Calculated properties

KCoCrF6 in C2/c | PBE+U | magnetization M: 0.00 Bohr magnetons per atom
ScSbSe2Te, ultrathin sheet | revPBE (remark: doubtful) | ionization energy: 4.73 eV
ReMoO6 in P4212 | rSCAN | density of states within about 0.4 eV of the Fermi energy: 0.163 states/eV per atom
rocksalt LaTe in Fm-3m | GGA-PBE | volume: 34.1 A^3/atom [experimental value: volume = 33.22 Å³/atom (diffraction)]
Ta2O5 in Cm, +1.5% shear, axes [001] and [010] | HSE06@PBE | calculated Eg (direct): 5.135 eV [experimental value: unstrained Ta2O5 (Amm2): band gap = 4.0 eV (powder, diffuse reflectance)]
SnSTe in P-6m2, fixed WSTe cell | HSEsol | calculated bandgap: 0.00 eV
ordered Zr0.75Ti0.25N in Pmmm, -1.6% equibiaxial strain in (010) | LDA | density of states within about 0.2 eV of the Fermi energy: 0.364 states/eV per atom
Ba2CuTe3 in P-6 | MS2 (remark: doubtful: it includes the strain energy of another functional's geometry) | formation energy per atom: -0.82 eV atom⁻¹
ordered In0.5Ga0.5AlO3 in Cm, +0.5% strain applied along the [100] axis | GGA-PBE | volume: 11.6 A^3/atom
Hg3SeTe2 in C222 | r²SCAN | volume: 33.6 A^3/atom
TaNbHfN3 in Amm2 | r²SCAN | calculated bandgap: 0.00 eV
ordered Hf0.2Zr0.8O2 in I4/m, +1.5% equibiaxial strain in (100) | GGA-PBE | min. optical phonon freq. at Γ (imag. as negative): 63.91 1/cm
PrTiO2S in P4/mmm | GGA-PBE (remark: not the ground state) | formation energy per atom: -2.53 eV atom⁻¹
Cs3FeF5 in P4/mbm | PBE+U | magnetization M: 0.44 Bohr magnetons per atom
Hf2ZrV2O10 in R3m | GGA-PBEsol | ρ_calc: 7.966 g/cm3 | average distance from each atom to its closest neighbor: 2.066 Å | unit cell dimension a: 3.486 Å | cell length c: 42.18 Å | mean distance d_avg of the 8 nearest atoms from the V site: 2.066 Å
Sr2RuTiO6 in P4/mmm | GGA-PBE | unit cell dimension a: 3.931 Å | cell length c: 7.948 Å | ρ_calc: 5.680 g/cm3 | average distance from each atom to its closest neighbor: 2.123 Å | minimum first-shell distance around Sr: 2.768 Å | longest Sr bond length in the first coordination shell: 2.823 Å
NiS in Fm-3m | BLYP | volume: 14.3 A^3/atom [experimental value: NiS (R3m): volume = 14.02 Å³/atom (diffraction)]
ordered W0.375Mo0.625N in Pmm2, ordered Pmm2 structure with 31% unlike-atom pairs | AM05 (remark: doubtful: it includes the strain energy of another functional's geometry) | energy relative to the Pm ordering: -34.84 meV per atom
Cd2PH in P-6m2, at 6 GPa | LDA | calculated bandgap: 0.00 eV
Mn2YNbO6 in Cc | r²SCAN | volume: 13.5 A^3/atom
ordered Ga0.5Al0.5P0.5Sb0.5 in R3m, +2% equibiaxial strain in (0001) | GGA-PBE | volume: 25.9 A^3/atom
BN in P63/mmc, starting model isostructural with NiAs | vdW-DF-C09 | volume: 5.4 A^3/atom [experimental value: BN (F-43m): volume = 5.91 Å³/atom (diffraction)]
B1 LiCl | RPBE | conduction-band effective mass: 0.48 mₑ
PtPdTe4 in C2/m, -1.6% equibiaxial strain in (001) | GGA-PBEsol | unit cell dimension a: 12.18 Å | lattice parameter b: 3.973 Å | cell length c: 7.065 Å | ρ_calc: 9.488 g/cm3 | average distance from each atom to its closest neighbor: 2.686 Å | minimum first-shell distance around Pd: 2.692 Å
YScLa2O6 in P-3m1 | GGA-PBE | calculated Eg (direct): 2.236 eV
GeSb2S4 in R3m, +1.5% strain applied along the [11-20] axis | rev-vdW-DF2 | strain energy per atom: 1.001 meV per atom | uniaxial stress (tension positive): 0.968 GPa
Cu2Se in Pn-3m, at 1.5 GPa | revPBE | calculated bandgap: 1.75 eV [experimental value: Cu2Se (phase not stated) at ambient pressure: band gap = 1.4 eV (300 K, indirect)]
hexagonal YAlO3 in P63/mmc | revPBE (remark: doubtful: it includes the strain energy of another functional's geometry) | formation energy per atom: -3.21 eV atom⁻¹ [experimental value: YAlO3 (perovskite, Pnma): formation enthalpy = -1813.4 kJ/mol (298 K)]
cubic AlP, -3% strain applied along the [110] axis | r2SCAN+D3(BJ) | strain energy per atom: 8.177 meV per atom | uniaxial stress (tension positive): -4.356 GPa
ScInGa2O6 in R3 | PBE0 | calculated Eg (direct): 5.386 eV
ordered W0.5Mo0.5Ru3 in P-6m2 | PET-OMAD-S (machine-learned potential) | formation energy per atom: -0.08 eV atom⁻¹
Cs4HfGeCl12 in R-3m | GGA-PBEsol | arithmetic mean of the Voigt and Reuss shear moduli: 6.00 GPa | Hill Young's modulus EH: 15.27 GPa | C11: 19.93 GPa | C12: 7.23 GPa | C13: 6.40 GPa